First-principles data

compound	space group	system	measured	functional	remark	mean atomic volume [Å^3/atom]
trigonal InLaPt₂Al₂	P3̄m1, trigonal	-	-	PBEsol	-	19.7
YPt2Ge2	I4/mmm	-	-	PET-OMAD-S (machine-learned potential)	-	18.2
monoclinic Sr₂AgSn	C2, monoclinic	-	-	MACE-MPA-0 (machine-learned potential)	doubtful: it relaxed to a cell whose proportions differ from the given one's by over 8%	34.3
AuAsO4	I-4	-	-	HSEsol	-	13.4
monoclinic Ba₂Ca₄SeS₅	C2/m, monoclinic	-	-	PBEsol	-	26.2
trigonal SnGe₄Si₇	P3m1, trigonal	-	-	LDA	-	21.2
rhombohedral BaTiO₃	-	-1.6% uniaxial strain along [1-100]	unstrained BaTiO3 (R3m): volume 12.84 Å³/atom (diffraction)	PET-OMat-S+D3(BJ) (machine-learned potential)	-	13.1
tetragonal Zr₃PdZn₂	P4mm, tetragonal	-	-	vdW-DF2	-	20.2
monoclinic ordered BaMgTe₀.₅Se₁.₅	Pm, monoclinic	-	-	SevenNet-l3i5 (machine-learned potential)	-	30.4
rhombohedral Al₄C₃	-	+0.75% biaxial strain in the (11-20) plane	unstrained Al4C3 (R-3m): volume 11.42 Å³/atom (diffraction)	PBEsol	-	11.6
monoclinic InGaS₃	P2₁/m, monoclinic	-	-	LDA	-	22.3
NiAs-type AlAs	P6₃/mmc, hexagonal	+1% uniaxial strain along [0001]	unstrained AlAs (F-43m): volume 22.67 Å³/atom (diffraction)	HSE06	-	18.1
LuNbSi	P4/nmm	-	-	HISS	-	19.7
hexagonal CaCu₂Al	P6₃/mmc, hexagonal	-	-	r2SCAN+D3(BJ)-ATM	-	18.8
SrZnO2	R-3m	at 3 GPa	SrZnO2 (Pnma) at ambient pressure: volume 13.90 Å³/atom (diffraction)	PET-OMAD-S (machine-learned potential)	-	17.6
TaNbAsP	Pc	+0.5% biaxial strain in the (010) plane	-	r2SCAN	-	16.8
orthorhombic KCaI₂Br	Cmcm, orthorhombic	-	-	PET-OMat-S+D3(BJ) (machine-learned potential)	-	36.5
rhombohedral ordered Hg₀.₂₅Zn₀.₇₅Se₀.₅Te₀.₅	R3m, rhombohedral	-	-	r2SCAN+rVV10	-	26.8
Al3Ga3P4As2	P3m1	-	-	PBEsol	-	21.1
Cd5HgSSe5	R3	-	-	r2SCAN	-	28.4
Cd3MgS2Te2	R3m	-	-	r2SCAN	-	29.6
monoclinic Al₃NPSb	Cm, monoclinic	-	-	PBEsol	doubtful: it relaxed to a cell whose proportions differ from the given one's by over 8%	18.2
monoclinic YAsS₂	Cm, monoclinic	-	-	PET-MAD-S 1.6+D3(BJ) (machine-learned potential)	-	26.7
tetragonal SrMg₄	I4/m, tetragonal	-	SrMg4 (P63/mmc): volume 30.15 Å³/atom (diffraction)	SevenNet-l3i5 (machine-learned potential)	-	28.3
monoclinic CO₂	C2, monoclinic	-3% biaxial strain in the (001) plane	unstrained CO2 (Pa-3): volume 14.82 Å³/atom (150 K, diffraction)	PBEsol	-	8.8
rhombohedral SrPd	R3̄m, rhombohedral	-	-	PET-MAD-S 1.6 (machine-learned potential)	-	33.9
tetragonal Ga₇As₆Bi	I4̄m2, tetragonal	-	-	PBEsol	-	23.8
triclinic ordered CuIn₀.₅Al₀.₅TeSe	P1, triclinic	-	-	PET-OMAD-S (machine-learned potential)	-	25.3
monoclinic BaSrBiSbO₆	Cm, monoclinic	-	-	r2SCAN	-	15.3
hexagonal GaP	-	+0.8% uniaxial strain along [11-20]	unstrained GaP (F-43m): volume 20.24 Å³/atom (diffraction)	r2SCAN	-	20.3
Ba2ZnSi	R3m	-	-	r2SCAN+SOC	-	37.2
L12 FePd3	Pm-3m	-	-	r2SCAN	-	14.4